We ran r2SCAN0 on monoclinic VAlGaInAs4 [Pm] (uniaxial strain ε = +1.6% along [100]) and found that its largest spin moment on one atom is 2.014 μB, its energy relative to the unstrained cell is 1.782 meV/atom and its uniaxial stress, positive in tension is 1.479 GPa.

When monoclinic CoK2F2Br2 [C2/m] (under biaxial strain of +1% in the (001) plane) is calculated with DFT-PBEsol (remark: doubtful: the cell isn't fully relaxed), the largest spin moment on one atom is 2.436 μB, the energy relative to the unstrained cell is 1.056 meV/atom and the mean in-plane stress, positive in tension is 0.636 GPa.

When monoclinic VMgI4 [P2/m] is calculated with DFT (LDA), the largest spin moment on one atom is 2.537 μB.

We ran hybrid DFT (HSE06) on rhombohedral Mo3NiSe8 [R-3] (remark: doubtful) and found that its largest spin moment on one atom is 2.082 μB.

When 1T-VSe2 [P-3m1] is calculated with HISS, the largest spin moment on one atom is 1.786 μB.

We ran hybrid DFT (HSE06) on rhombohedral ReCaF6 [R-3] (under biaxial strain of +1% in the (11-20) plane) and found that its largest spin moment on one atom is 1.810 μB, its energy relative to the unstrained cell is 0.044 meV/atom and its mean in-plane stress, positive in tension is 0.632 GPa.

Experimentally, unstrained FeScO3 (R3c) has an ordered moment of 3.71 μB (for Fe, roughly, at 5 K). We ran DFT (r2SCAN) on orthorhombic FeScO3 [Amm2] (lattice fixed to that of TiFeO3) and found that its largest spin moment on one atom is 3.873 μB.

We ran DFT (r2SCAN) on cubic VZn2O4 [Fd-3m] and found that its largest spin moment on one atom is 0.880 μB.

When hexagonal NdHI2 [P63/mmc] (under +2.25% shear between [11-20] and [0001]) is calculated with r2SCANh, the largest spin moment on one atom is 2.717 μB.

We ran PBEsol+SOC on tetragonal GaMn2AgTe4 [I-42m] and found that its largest spin moment on one atom is 4.139 μB and its largest orbital moment on one atom, in size is 0.031 μB.

When triclinic CuGeF6 [P-1] (under biaxial strain of -1.5% in the (001) plane) is calculated with PBEsol+SOC, the largest spin moment on one atom is 0.743 μB and the largest orbital moment on one atom, in size is 0.096 μB.

Measurements on Mn2CaP2 (P-3m1) find an ordered moment of 4.2 μB (single crystal, for Mn, 6 K, single-crystal neutron diffraction). When trigonal Mn2CaP2 [P-3m1] is calculated with HISS, the largest spin moment on one atom is 4.572 μB.

When unstrained CuSeO3 (monoclinic, P21/c) is measured, the ordered moment is 0.46 μB (for Cu, 1.5 K, neutron diffraction). We ran r2SCAN+D3(BJ) on triclinic CuSeO3 [P-1] (lattice fixed to that of AgSeO3) (remark: doubtful: it relaxed to a cell whose proportions differ from the given one's by over 8%) and found that its largest spin moment on one atom is 0.658 μB.

When tetragonal SnMnRb2S4 [I-42m] is calculated with PBEsol+U, the largest spin moment on one atom is 4.536 μB.

Experimentally, unstrained MnSr2O4 (K2NiF4 type, I4/mmm) has an ordered moment of 2.42 μB (for Mn, along c, neutron diffraction). When tetragonal MnSr2O4 [I4/mmm] (under biaxial strain of -1.2% in the (100) plane) is calculated with DFT (r2SCAN) (remark: not the ground state), the largest spin moment on one atom is 2.542 μB, the energy relative to the unstrained cell is 3.603 meV/atom and the mean in-plane stress, positive in tension is -3.853 GPa.

We ran WC on BaCuF4 [P4/mbm] and found that its largest spin moment on one atom is 0.699 μB.

We ran rVV10 on CaMgVI6 [P312] (+2% biaxial strain in the (0001) plane) and found that its largest spin moment on one atom is 2.741 μB, its energy relative to the unstrained cell is 4.282 meV/atom and its mean in-plane stress, positive in tension is 0.933 GPa.

As measured, unstrained Ba2LaRuO6 (P-1) has an ordered moment of 1.96 μB (powder, for Ru, neutron diffraction). We ran DFT (LDA) on Ba2LaRuO6 [R-3] (-1% uniaxial strain along [0001]) (remark: not the ground state) and found that its largest spin moment on one atom is 1.865 μB.

We ran DFT-PBEsol on monoclinic Gd2Si2O7 [C2/m] (+1.5% biaxial (100) strain at constant perpendicular cell length) and found that its largest spin moment on one atom is 6.869 μB, its energy relative to the unstrained cell is 5.128 meV/atom and its mean in-plane stress, positive in tension is 4.018 GPa.

We ran hybrid DFT (HSE06) on cubic AlCoMn2 [F-43m] (under biaxial strain of +3% in the (110) plane) (remark: doubtful: the run may have ended in a false, metastable or unconverged electronic or spin state) and found that its largest spin moment on one atom is 3.797 μB.

When cubic MnZrCa2O6 [Fm-3m] (lattice fixed to that of Sr2ZrMnO6) is calculated with hybrid DFT (HSE06), the largest spin moment on one atom is 2.715 μB.

When tetragonal Zn3MnTe4 [P-42m] is calculated with DFT (LDA), the largest spin moment on one atom is 4.011 μB.

We ran DD-r2SCANH on cubic ordered Ni2Sn0.5Si0.5O4 [F-43m] and found that its largest spin moment on one atom is 1.728 μB.

We ran HISS on monoclinic VHfSi2O7 [C2] (at a pressure of 3 GPa) and found that its largest spin moment on one atom is 2.446 μB.